compound, symmetry, case, functional, remark, result, lab value
Ga7AlP8, P3m1, -, DFT (PBEsol), -, cell volume per atom 20.1 Å³ per atom, -
Ti₂NbO₆, "P3̄m1, trigonal", -, DFT (PBE), -, spin polarisation near the Fermi level 93.21 %; maximum spin magnetic moment on a single atom 0.264 μ_B, -
Nd2CuO4, I4/mmm, +0.75% biaxial strain in the (001) plane, PBEsol+U, -, net magnetization 0.78 μB/atom, -
tin disulfide, -, nanosheet, PBE+D3(BJ), -, lowest q = 0 optical phonon frequency ν_opt (minus sign if imaginary) 191.9 cm⁻¹, -
LiGaO2, P4mm, -, PBE+D3(BJ), -, "density 3.513 g/cc; average nearest-neighbor distance ⟨d_NN⟩ 1.895 Å; unit cell dimension a 3.782 Å; lattice constant c 3.592 Å; ⟨d_NN⟩ (Li site, 4-fold coordination) 1.900 Å", "LiGaO2 (orthorhombic, class 2mm, Pna21): density 4.19 g/cm³"
magnesium dititanate, "Pmmn, orthorhombic", -, MACE-MPA-0 (machine-learned potential), -, ΔH_f -3.02 eV atom⁻¹, "MgTi2O5 (Cmcm): formation enthalpy -2509 kJ/mol (298 K, NIST-JANAF thermochemical tables)"
La2O3, P-3m1, on the lattice of Y2O3, DFT (PBEsol), without LO-TO splitting, highest optical phonon frequency at Γ 521 cm⁻¹, -
Ga₂In₆Te₇S, "Amm2, orthorhombic", -2% uniaxial deformation along [100], DFT (PBEsol), -, strain-induced change in total energy 2.378 meV/atom; stress along the uniaxial loading direction (positive for tension) -1.299 GPa, -
NiFeP₂Cl₂, "Pm, monoclinic", at 6 GPa, r2SCAN meta-GGA, -, "lattice constant b 3.255 Å; lattice constant c 5.397 Å; density 4.505 g/cc; average nearest-neighbor distance ⟨d_NN⟩ 2.169 Å; ⟨d_NN⟩ (Cl site, 4-fold coordination) 2.557 Å", -
ThCr2Si2-type Co₂LaP₂, "I4/mmm, tetragonal", "(110) in-plane biaxial strain of +3%, no out-of-plane cell relaxation", DFT (PBEsol), -, average nearest-neighbor distance ⟨d_NN⟩ 2.395 Å; shortest P nearest-neighbour distance 2.211 Å; largest P–ligand distance in the first coordination shell 2.211 Å, -
MoAsBr, "P6̄m2, hexagonal", -, rVV10, -, B_0 49 GPa, -
MoHfN₂, "P6̄m2, hexagonal", -, optB88-vdW, -, cell volume per atom 10.9 Å³ per atom, -
NbFeTe₄, "P2/m, monoclinic", -, rev-vdW-DF2, -, cell volume per atom 25.5 Å³ per atom, -
D022 VPd3, I4/mmm, -2.4% biaxial strain in the (001) plane, PET-OMat-S (machine-learned potential), -, strain-induced change in total energy 13.83 meV/atom; ⟨σ_∥⟩ (tension positive) -6.676 GPa, -
CdMgAsCl, "P6̄m2, hexagonal", -, PW91, -, elastic constant C44 18.14 GPa; Poisson's ratio from the Hill-averaged bulk and shear moduli 0.340; aggregate compressional wave velocity V_P 4.100 km s⁻¹; isotropic aggregate V_S 2.020 km s⁻¹; θ_D from the mean sound velocity 226.5 K, -
GaInS₂, "R3m, rhombohedral", -, PBE+D3(BJ), -, elastic constant C13 12.31 GPa; elastic constant C33 38.21 GPa; elastic constant C44 10.42 GPa; Poisson's ratio from the Hill-averaged bulk and shear moduli 0.255, -
LaIrSi3, I4mm, -0.75% biaxial strain in the (110) plane, AM05, -, mean density of states in a window of roughly ±0.2 eV centred on E_F 0.323 states/eV per atom; strain-induced change in total energy 1.608 meV/atom; ⟨σ_∥⟩ (tension positive) -1.892 GPa, -
Al₂Mg, "Cmmm, orthorhombic", -, PBE+D3(BJ), doubtful: the cell isn't fully relaxed, cell volume per atom 17.7 Å³ per atom, -
GaIn₂Sc₃N₆, "P3m1, trigonal", -, DFT (PBEsol), -, unit cell dimension a 3.186 Å; lattice constant c 15.50 Å; density 6.318 g/cc; average nearest-neighbor distance ⟨d_NN⟩ 2.234 Å, -
Ag₆Mg, "I4/mmm, tetragonal", -0.5% uniaxial deformation along [100], DFT (PBEsol), -, cell volume per atom 16.9 Å³ per atom, -
Ti2SSe2Te, P3m1, "+3% biaxial strain in the (0001) plane, other dimensions held", rev-vdW-DF2, -, average nearest-neighbor distance ⟨d_NN⟩ 2.589 Å; shortest Te nearest-neighbour distance 2.826 Å; largest Te–ligand distance in the first coordination shell 2.826 Å, -
ZrHfGe₂O₈, "P2, monoclinic", -, PET-MAD-S 1.6 (machine-learned potential), -, cell volume per atom 12.2 Å³ per atom, -
silica, "I4̄m2, tetragonal", under biaxial strain of +1.5% in the (100) plane, HSE06@PBE, -, calculated band gap 7.42 eV, "unstrained SiO2 (α-quartz, P3121): band gap 8.9 eV"
P₂O₂Te, "I4/mmm, tetragonal", -, r2SCAN meta-GGA, -, mean density of states in a window of roughly ±0.2 eV centred on E_F 0.212 states/eV per atom, -
B20 CoSi, P213, -, DFT (PBE), -, cell volume per atom 11.0 Å³ per atom, -
Cu₂CdO₃, "P3m1, trigonal", under biaxial strain of -1.6% in the (0001) plane, DFT (PBEsol), -, cell volume per atom 12.4 Å³ per atom, -
Ga₄InYN₆, "Cm, monoclinic", -, DFT (PBE), -, calculated band gap 1.36 eV, -
La2MoSbSe2, P-4m2, at 3 GPa, DFT-LDA, -, mean density of states in a window of roughly ±0.2 eV centred on E_F 0.729 states/eV per atom, -
zinc-blende GaP, F-43m, "-3% biaxial strain in the (001) plane, other dimensions held", GW (G₀W₀@PBE), -, calculated band gap 2.00 eV, "unstrained GaP (zinc blende, F-43m): band gap 2.26 eV (indirect)"
HfCo3P2, P6/mmm, -, DFT (PBE), without LO-TO splitting, highest optical phonon frequency at Γ 437 cm⁻¹, -
Ge₂N₂O, "Cmc2₁, orthorhombic", under biaxial strain of -2% in the (010) plane, DFT (PBE), -, strain-induced change in total energy 8.220 meV/atom; ⟨σ_∥⟩ (tension positive) -4.295 GPa, -
lutetium monotelluride, "P6₃/mmc, hexagonal", -, PBE+D3(BJ), -, mean density of states in a window of roughly ±0.2 eV centred on E_F 0.789 states/eV per atom; average Fermi velocity 4.045 10⁵ m/s; ΔE relative to the B1 phase -47.94 meV/atom, -